crystal  symmetry  system  measured  theory  remark  result
Hg2STe3Zn2  R3m  -  -  MACE-MPA-0 (machine-learned potential)  without LO-TO splitting  highest optical phonon frequency at Γ 253 1/cm
BaO6W2  C2/m  -  -  HISS+SOC  without LO-TO splitting  highest optical phonon frequency at Γ 814 1/cm
YRhH6  R-3m  -  -  PBEsol+U+SOC  -  electron effective mass m* 0.51 m0
Fe2NiPt  R-3m  -  -  MACE-MPA-0 (machine-learned potential)  -  lowest optical-branch frequency at the BZ center (negative for an imaginary mode) 64.12 1/cm
cubic FeGaMn2  -  -3% biaxial strain in the (001) plane, other dimensions held  unstrained FeGaMn2 (tetragonal Heusler (D0_22-type), I4/mmm): saturation moment per atom 0.1775 μB (5 K, magnetometry)  PBEsol  doubtful  net spin moment 0.28 μB per atom
Ba6Sr2MgCa3  Imm2  +1.5% uniaxial strain along [100], other dimensions held  -  PET-MAD-S 1.6 (machine-learned potential)  -  lowest optical-branch frequency at the BZ center (negative for an imaginary mode) 20.64 1/cm
Ag2Al2S3Te  C2  -  -  EV93  -  calculated band-gap energy 2.13 eV
Al3AsP2  Imm2  -  -  PET-OMAD-S (machine-learned potential)  -  formation enthalpy -0.52 eV per atom
CoGeW  P6_3mc  -  -  PBEsol  -  near-Fermi-level density of states (DOS, window half-width ≈ 0.2 eV) 0.933 states/eV per atom; G_VRH 84.84 GPa; Young's modulus E in the Hill approximation 225.7 GPa; elastic stiffness constant C11 383.4 GPa; elastic stiffness constant C12 190.5 GPa; elastic stiffness constant C13 152.1 GPa
Al3AsInP3  Pm  -  -  DD-RSH-CAM  -  calculated band-gap energy 2.22 eV
YLu2ScO6  P1  -  -  optB88-vdW  doubtful: it includes the strain energy of another functional's geometry  formation enthalpy -3.90 eV per atom
C6NbTa2V3  P-3m1  -  -  PET-OMAD-S (machine-learned potential)  -  elastic stiffness constant C44 193.6 GPa; Voigt-Reuss-Hill Poisson ratio ν_VRH 0.263; longitudinal sound velocity vl (polycrystalline) 7.340 km s⁻¹; shear sound speed (polycrystalline) 4.162 km s⁻¹; Debye temperature derived from elastic moduli 641.9 K
AsHInRb  P3m1  -  -  GW (G0W0@HSE06)  -  calculated band-gap energy 1.79 eV
BMo2Si  P6_3/mmc  on the lattice of Mo2BGe  -  r2SCAN+SOC  -  near-Fermi-level density of states (DOS, window half-width ≈ 0.2 eV) 0.492 states/eV per atom
SrGa3  R-3m  -  -  r2SCAN  -  V/N 23.5 Å³/atom
GeRu6SiZn4  C2/m  -  -  r2SCAN+SOC  -  formation enthalpy -0.14 eV per atom
KNbO2  R3m  -  -  r2SCAN  -  reciprocal of the direction-averaged inverse hole effective mass 0.604 m0
Cu2GeHgS3Te  Cm  -  -  PBEsol  -  G_VRH 25.54 GPa; Young's modulus E in the Hill approximation 68.34 GPa; max. Γ phonon freq. (computed cell) 347.4 1/cm; Voigt-Reuss-Hill Poisson ratio ν_VRH 0.338; longitudinal sound velocity vl (polycrystalline) 4.150 km s⁻¹; shear sound speed (polycrystalline) 2.054 km s⁻¹
Pb6Se5  C2/m  -  -  r2SCAN  -  calculated band-gap energy 0.00 eV
ordered Nb3Mo0.5W1.5  Amm2  -  -  HSE06  -  near-Fermi-level density of states (DOS, window half-width ≈ 0.2 eV) 0.691 states/eV per atom
Cu2O4SiZn  C2/m  -  -  r2SCAN  -  crystallographic density Dx 5.713 g/cm3; average nearest-neighbor distance 1.837 Å; lattice constant a 11.36 Å; unit-cell parameter b 2.815 Å; lattice parameter c 5.222 Å; angle between the a and c axes of the conventional cell 98.06 °
Na2In3Br2Cl3  Cm  -  -  PBEsol  -  V/N 28.6 Å³/atom
AuPd4Sn  C2/m  +1.5% uniaxial strain along [001]  -  SevenNet-0 (machine-learned potential)  without LO-TO splitting  highest optical phonon frequency at Γ 156 1/cm
GaLaPt2  R-3m  -  -  PBEsol  -  formation enthalpy -0.96 eV per atom
AlAsGaP  R3m  -1% uniaxial strain along [0001]  -  GFN1-xTB (tight binding)  -  strain energy Es 0.759 meV per atom; axial stress under uniaxial loading (tensile positive) -1.105 GPa
ordered Cs0.5Na0.5H  R3m  -  -  PBEsol+D4  -  V/N 20.6 Å³/atom
AgCl4Cu3  I-42m  -  -  PBEsol  -  lowest optical-branch frequency at the BZ center (negative for an imaginary mode) 17.18 1/cm
TiZnZr  I4mm  -  -  PBEsol+DMFT  -  calculated band-gap energy 0.00 eV
Al5P4Sb  R3m  +1% biaxial strain in the (0001) plane  -  r2SCAN  -  lattice strain perpendicular to the (0001) planes -0.479 %
CsK2RbS2  P4mm  -  -  PBEsol  -  relative permittivity εr (electronic contribution, averaged over directions) 3.635; static refractive index n(0) averaged over directions 1.907; birefringence n∥ − n⊥ relative to the optic axis 0.052
Mg3N4SnSr  Cm  -  -  PBEsol  -  calculated lowest direct band-gap energy E_dir 0.954 eV
Ba2Li2SSe4Zr  Cm  -  -  PBEsol  -  electron effective mass m* 0.47 m0